Computed values

ordered Sn0.125Si0.875 (P21/m, no. 11), -1.6% uniaxial strain along [001]
functional: MACE-MPA-0 (machine-learned potential)
mean atomic volume: 21.9 Å3/atom

FeB-type NiY
functional: MACE-MPA-0 (machine-learned potential)
mean atomic volume: 20.3 Å3/atom
measured: volume = 20.34 Å³/atom (diffraction)

AlIn2N3 (P3m1, no. 156), +2% biaxial strain in the (10-10) plane
functional: SevenNet-0+D3(BJ) (machine-learned potential)
mean atomic volume: 14.2 Å3/atom

ZnNiBa4 (F-43m, no. 216)
functional: DFT (PBE)
mean atomic volume: 38.3 Å3/atom

TiZrSiGe (Pmmm, no. 47), +2% uniaxial strain along [001]
functional: PET-MAD-S 1.6 (machine-learned potential)
mean atomic volume: 17.2 Å3/atom

Pb3C2Ge (P3m1, no. 156), at 1 GPa
functional: PBEsol+SOC
mean atomic volume: 21.5 Å3/atom

ordered Sc0.6In0.4N (R-3m, no. 166), +3% biaxial strain in the (0001) plane
functional: PET-MAD-S 1.6 (machine-learned potential)
mean atomic volume: 12.3 Å3/atom

cobalt monotelluride (P63/mmc, no. 194), +1.5% biaxial strain in the (0001) plane
functional: r2SCAN+SOC
mean atomic volume: 17.6 Å3/atom

ordered Si0.5Ge0.5 (Imm2, no. 44), -0.8% uniaxial strain along [100]
functional: DFT (PBEsol)
mean atomic volume: 21.2 Å3/atom

Fe4NiMgO8 (R3m, no. 160), at 3 GPa
functional: DFT (PBE)
mean atomic volume: 10.5 Å3/atom

Ti3CoPd2Ge3 (Amm2), +1% uniaxial strain along [001]
functional: PET-MAD-S 1.6 (machine-learned potential)
mean atomic volume: 14.9 Å3/atom

Ta4NiAl11 (C222)
functional: SevenNet-0 (machine-learned potential)
mean atomic volume: 15.7 Å3/atom

Pb4CuSe4S4 (R3m, no. 160), +2.4% biaxial strain in the (0001) plane
functional: DFT (PBE)
mean atomic volume: 28.4 Å3/atom

Ni6ZrHfB (P4mm, no. 99)
functional: SevenNet-0 (machine-learned potential)
mean atomic volume: 12.5 Å3/atom

Sc4Ir2InAl (Pmmm)
functional: PET-OMat-S (machine-learned potential)
mean atomic volume: 19.0 Å3/atom

TaS (P-6m2)
functional: DFT (PBEsol)
mean atomic volume: 15.0 Å3/atom

Zn2SeTe (R3m), +2.4% biaxial strain in the (0001) plane
functional: DFT (PBEsol)
mean atomic volume: 25.9 Å3/atom

NbTaZrN3 (C2/c, no. 15), +0.5% uniaxial strain along [001]
functional: CHGNet 0.3.0 (machine-learned potential)
mean atomic volume: 11.3 Å3/atom

GaSb2 (Pa-3)
functional: optB88-vdW
mean atomic volume: 28.4 Å3/atom

Ta3HfC4 (C2/m, no. 12), -1% biaxial strain in the (100) plane
functional: PET-OMat-S (machine-learned potential)
mean atomic volume: 11.4 Å3/atom

SnGe4SSe4 (C2/m, no. 12)
functional: PET-OMat-S (machine-learned potential)
mean atomic volume: 23.3 Å3/atom

Cs4P2S5 (Cm)
functional: PET-OMat-S (machine-learned potential)
mean atomic volume: 38.4 Å3/atom

orthorhombic perovskite barium lead oxide, +0.8% biaxial strain in the (001) plane
functional: DFT (PBE)
mean atomic volume: 16.7 Å3/atom
measured: unstrained BaPbO3 (Imma): volume = 15.44 Å³/atom (diffraction)

TiSi3O8 (P3m1, no. 156), +2.4% uniaxial strain along [1-100]
functional: rigid-ion Morse (force field)
mean atomic volume: 18.6 Å3/atom

rutile germanium oxide (P42/mnm, no. 136), +0.75% uniaxial strain along [001]
functional: rigid-ion Morse (force field)
mean atomic volume: 9.4 Å3/atom
measured: unstrained GeO2 (P42/mnm): volume = 9.26 Å³/atom (diffraction)

CaPbTi2O6 (Pmm2), at 2.5 GPa
functional: DFT (PBE)
mean atomic volume: 13.0 Å3/atom

ordered W0.75Mo0.25S2 (P-6m2, no. 187)
functional: PET-MAD-S 1.6+D3(BJ) (machine-learned potential)
mean atomic volume: 17.9 Å3/atom

AlGaIn4As6 (Cm, no. 8), at 2 GPa
functional: DFT (LDA)
mean atomic volume: 24.9 Å3/atom

MnCoNi (P3m1)
functional: PET-OMat-S (machine-learned potential)
mean atomic volume: 10.6 Å3/atom

ZnCdMg2O4 (P3m1, no. 156), P3m1 order with 30% unlike pairs
functional: PET-OMat-S (machine-learned potential)
mean atomic volume: 13.4 Å3/atom

NiPtCoFe (Pmmm, no. 47), -0.5% uniaxial strain along [010]
functional: PET-OMat-S (machine-learned potential)
mean atomic volume: 12.4 Å3/atom

marcasite iron disulphide (Pnnm, no. 58)
functional: DFT (PBE)
mean atomic volume: 13.6 Å3/atom
measured: volume = 13.61 Å³/atom (diffraction)